| Formula | Space group | System | Method | Remark | Result | experiment |
|---|---|---|---|---|---|---|
| Sn5Ge8C | Cm | - | PBEsol | - | DOS within ~0.4 eV of EF 0.117 states/eV per atom | - |
| PbO | P4/nmm | - | rev-vdW-DF2 | - | average volume per atom 20.5 Å^3/atom | volume 19.64 Å³/atom (2 K, diffraction) |
| (010) TaW3 surface | Immm | 6.7 Å film | HSE06 | - | vacuum work function 4.94 eV | - |
| Sn2Ge2Si9C | Cm | - | r2SCAN+rVV10+SOC | doubtful: it includes the strain energy of another functional's geometry | formation enthalpy 0.18 eV atom⁻¹ | - |
| ordered Hf0.75Zr0.25Si2 | Cm | - | WC | - | computed E_gap 0.00 eV | - |
| ordered LaTa0.5Nb0.5O4 | P2 | lutetium atom occupying a lanthanum lattice site (Lu_La) (site 1 of 2), 1 in 4 | MACE-MPA-0 (machine-learned potential) | - | ΔE_sub 0.21 eV | - |
| (110) Zr4FeAg surface | P4/mcc | 9.2 Å film | PBEsol | - | DOS within ~0.2 eV of EF 1.004 states/eV per atom | - |
| BaSn2O3 | Pca2_1 | nitrogen atom occupying an oxygen lattice site (N_O) (site 2 of 3), 1 in 12 | rMS-RPBEl | doubtful | computed highest occupied to lowest unoccupied eigenvalue gap 0.000 eV | - |
| MoAl2 | Cmcm | - | r2SCAN | - | cell parameter a 3.686 angstrom; length of lattice vector b 13.29 angstrom; lattice parameter c 3.678 angstrom; density ρ 5.525 g/cc; average nearest-neighbor distance ⟨dNN⟩ 2.619 angstrom; shortest interatomic distance 2.604 angstrom | - |
| (100) Gd2Pd2In surface | P4/mbm | 3.8 Å film | PBEsol+SOC | - | maximum local spin moment 6.697 μ_B; maximum absolute local orbital moment 0.241 μ_B | - |
| (010) Sr2N2Cl surface | C2/c | 6.1 Å film | LDA | - | DOS within ~0.2 eV of EF 0.441 states/eV per atom | - |
| (100) SrNiSiN surface | P4/nmm | 7.5 Å film | PBEsol | - | computed E_gap 0.00 eV | - |
| RuFeIrSi | F-43m | gold atom occupying a ruthenium lattice site (Au_Ru), 25% Au | r2SCAN | - | DOS within ~0.4 eV of EF 0.690 states/eV per atom; spin polarization ratio near the Fermi energy -42.57 %; net spin magnetic moment per cell 16.95 μ_B; maximum local spin moment 3.192 μ_B | - |
| Ba3In2O5Se | P4/mmm | Bi substituting for Se, 1 in 4 | LDA | doubtful: it includes the strain energy of another functional's geometry | ΔE_sub 2.86 eV | - |
| BaSr5S2Te2Se2 | Pm | - | r2SCAN | - | speed of sound (shear waves, polycrystal) 2.453 km s⁻¹; Debye temperature derived from elastic moduli 252.2 K | - |
| ordered In0.5Ga0.5As0.5Sb0.5 | Pmn2_1 | germanium atom occupying a gallium lattice site (Ge_Ga), 1 in 8 | vdW-DF2 | - | ΔE_sub 0.82 eV | - |
| Zr3Ni4Ge2Si2 | Immm | - | PET-OMat-S (machine-learned potential) | - | average volume per atom 14.8 Å^3/atom | - |
| Hf4ZnN2S | P-6m2 | oxygen atom occupying a nitrogen lattice site (O_N), 1 in 8 | r2SCAN+rVV10 | - | DOS within ~0.4 eV of EF 0.310 states/eV per atom | - |
| Cu3SbSe4 | I-42m | tellurium atom occupying a copper lattice site (Te_Cu) (site 2 of 2), 1 in 12 | r2SCAN | - | lattice parameter c 11.62 angstrom; avg. dopant–NN distance (4 neighbors) 2.861 angstrom; relative variation of the volume per atom 2.609 % | - |
| (100) MgZn2S2Se surface | Imm2 | 9.7 Å film | rev-vdW-DF2 | - | VBM depth below vacuum 6.05 eV | - |
| InGa3Al2As6 | Pm | - | HSE06 | - | computed widest band gap in the vicinity of the Fermi level 1.317 eV; computed highest occupied to lowest unoccupied eigenvalue gap 1.317 eV | - |
| CoPdNi2Te6 | R3 | copper atom occupying a nickel lattice site (Cu_Ni) (next to 1 Pd and 6 Te), 1 in 6 | GAM | - | ΔE_sub 0.40 eV | - |
| YCoC | P42/mmc | N substituting for C, 1 in 8 | r2SCAN | - | ΔE_sub -1.87 eV | - |
| AlSnO3 | P-31m | Cd substituting for Al, 1 in 6 | HSE06 | doubtful: it includes the strain energy of another functional's geometry | ΔE_sub 8.95 eV | - |